Compound; Symmetry; Case; Method; Remark; Result; observed
PdCo2Ni; P4/mmm, #123; -; PET-OMat-S (machine-learned potential); -; "elastic stiffness c44 113.5 GPa; Poisson's ratio (Voigt–Reuss–Hill average) 0.294; v_L (polycrystal) 5.396 km s⁻¹; isotropic aggregate V_S 2.913 km s⁻¹; Debye temperature (elastic) 421.7 K"; -
ordered Sn0.5Ge0.5S; P4/mmm, #123; -; GGA-PBEsol; doubtful; "elastic stiffness c44 22.39 GPa; Poisson's ratio (Voigt–Reuss–Hill average) 0.260; v_L (polycrystal) 4.810 km s⁻¹; isotropic aggregate V_S 2.740 km s⁻¹; Debye temperature (elastic) 326.6 K"; -
HgGeN2; P3m1; -; PET-MAD-S 1.6 (machine-learned potential); -; elastic stiffness c44 48.90 GPa; -
chalcopyrite zinc silicon arsenide; I-42d, #122; constrained to the ZnGeAs2 lattice; PET-OMAD-S (machine-learned potential); -; "elastic stiffness c44 54.43 GPa; Poisson's ratio (Voigt–Reuss–Hill average) 0.207; v_L (polycrystal) 5.051 km s⁻¹; isotropic aggregate V_S 3.071 km s⁻¹; Debye temperature (elastic) 358.2 K"; unstrained ZnSiAs2 (I-42d): Debye temperature 347 K (calorimetric, specific heat)